Calculated properties

Ge3Si (P3m1), -1.2% biaxial strain in the (0001) plane / DFT (PBEsol) / lowest optical phonon frequency at Γ (imaginary shown as negative): 48.07 1/cm
InN4ScY2 (I-4m2), +4.5% isotropic strain within the (001) plane / MACE-MPA-0 (machine-learned potential) / energy difference ΔE with respect to the unstrained lattice: 45.50 meV atom⁻¹ / mean in-plane normal stress in the tension-positive convention: 10.63 GPa
CsCl-type InRh, fixed ZrRh cell / DFT (PBEsol) / mean nearest-neighbour (NN) spacing: 2.818 angstrom / average nearest-neighbor distance at the 8-coordinate In site: 2.818 angstrom
Al2BaHfO6 (I-42m) / DFT (PBE) / hole conductivity effective mass (directional harmonic mean): 0.985 mₑ
AlInSb2 (Cm), [010] axis strained uniaxially by +1% / DFT-LDA / theoretical bandgap energy: 0.0 eV
Ba3HfO5 (I4/mcm) / DFT-LDA / shear modulus (VRH average): 36.73 GPa / E_VRH: 94.97 GPa / stiffness matrix element C11: 122.6 GPa / stiffness matrix element C12: 34.78 GPa / stiffness matrix element C13: 60.82 GPa
cubic perovskite BaMoO3 / r2SCAN meta-GGA / a-axis lattice constant: 4.042 angstrom / density: 7.072 g/cm³ / mean nearest-neighbour (NN) spacing: 2.188 angstrom [experiment: a = 4.04 Å (cubic perovskite), density 7.08 g/cm³ (cubic perovskite, theoretical density)]
GaTa (Cmmm) / DFT (PBE) (remark: without LO-TO splitting) / highest Γ-point phonon frequency: 227 1/cm
Al2LuO6Y (P-3m1), +1% isotropic strain within the (0001) plane / MACE-MPA-0 (machine-learned potential) / volume per atom: 12 Å³/atom
CoCrMn2 (Pmm2) / DFT (PBE) / theoretical bandgap energy: 0.0 eV
GaInPSb (R3m) / r2SCAN meta-GGA / volume per atom: 27 Å³/atom
NiSi8Ti7 (Cm) / DFT (PBEsol) / DOS near EF (about ±0.4 eV): 0.517 states/eV per atom
orthorhombic BNdO3, 3 GPa / HSE06 hybrid DFT / maximum site-projected spin moment: 2.898 Bohr magnetons
Bi3SeTe2 (P3m1), -1.6% isotropic strain within the (0001) plane / GFN1-xTB (tight binding) / volume per atom: 29 Å³/atom
Ruddlesden–Popper Li2Nb2O7Sr (I4/mmm) / DFT (PBEsol) / volume per atom: 12 Å³/atom [experiment: volume 11.76 Å³/atom (diffraction)]
Al5InN6 (Cm), ε = -1.5% along [100], all other strain components zero / DFT (PBEsol) / mean nearest-neighbour (NN) spacing: 1.896 angstrom / d_min(N–first shell): 1.833 angstrom / distance from nitrogen to the furthest atom in its first coordination sphere: 2.134 angstrom